We ran LDA on Mg₂Sn₂P₃As (C2, no. 5) and found that its volume is 25.1 Å^3/atom.
We ran MACE-MPA-0 (machine-learned potential) on NaCu2VTe4 (P-42m) and found that its volume is 34.3 Å^3/atom.
We ran EAM (force field) on MoNi7 (Fm-3m) (-4.5% biaxial strain in the (001) plane) and found that its volume is 11.1 Å^3/atom.
When ZnHgS₂ (zinc mercury sulfide) (P2₁/m, no. 11) is calculated with r²SCAN+rVV10, the volume is 23.2 Å^3/atom.
We ran GFN1-xTB (tight binding) on BiSe₂ (bismuth selenide) (C2/m, no. 12) (-3.6% uniaxial strain parallel to [010]) and found that its volume is 23.3 Å^3/atom.
When the Mo-Ga compound MoGa₆ (Fm3̄m, no. 225) is calculated with r²SCAN, the volume is 16.9 Å^3/atom.
We ran LAK on the Ru-Pt-Al compound Ru₂PtAl₄ (R3̄m, no. 166) and found that its volume is 15.1 Å^3/atom.
In experiments on BaSe (Fm-3m), the volume is 35.94 Å³/atom (diffraction). When BaSe (barium selenide) (P6₃/mmc, no. 194) is calculated with HSE06, the volume is 44.2 Å^3/atom.
In the lab, C11H20N2O3 (P1) shows a volume of 8.64 Å³/atom (298 K, diffraction). When C11H20N2O3 (P1) is calculated with r²SCAN+D4 (remark: doubtful: the cell isn't fully relaxed), the volume is 8.2 Å^3/atom.
When Cs₂Li₂HfS₄ (cesium lithium hafnium sulfide) (C222, no. 21) is calculated with PET-MAD-S 1.6 (machine-learned potential), the volume is 28.6 Å^3/atom.
Measurements on unstrained TaS2 (Fmm2) find a volume of 35.06 Å³/atom (diffraction). We ran rev-vdW-DF2 on 3R-TaS₂ (R3m, no. 160) ((0001)-plane biaxial strain: +0.5%) and found that its volume is 19.5 Å^3/atom.
We ran r²SCAN on VWGe (P4/nmm) and found that its volume is 15.3 Å^3/atom.